Calculated properties

L12 Rh3V, ε_[111] = -1.5%, uniaxial; OFR2; cell volume per atom: 13.2 Å³ per atom [observed: unstrained Rh3V (Pm-3m): volume = 13.66 Å³/atom (diffraction)]
IrCoNbSi2 (I-4m2); r2SCAN; lowest ω_opt(Γ) (< 0 if imaginary): 96.03 cm-1